DFT results

Calculations on MnFeAs2O6 (space group Cm) (+0.5% biaxial strain in the (001) plane) with GGA-PBE yield an average volume per atom of 13 Å³/atom. Calculations on zinc monoarsenide (space group Pbca) (uniaxial [010] strain of -1.2%) with GGA-PBE yield an average volume per atom of 20 Å³/atom. As measured, unstrained ZnAs (Pbca) has a volume of 19.49 Å³/atom (300 K, diffraction).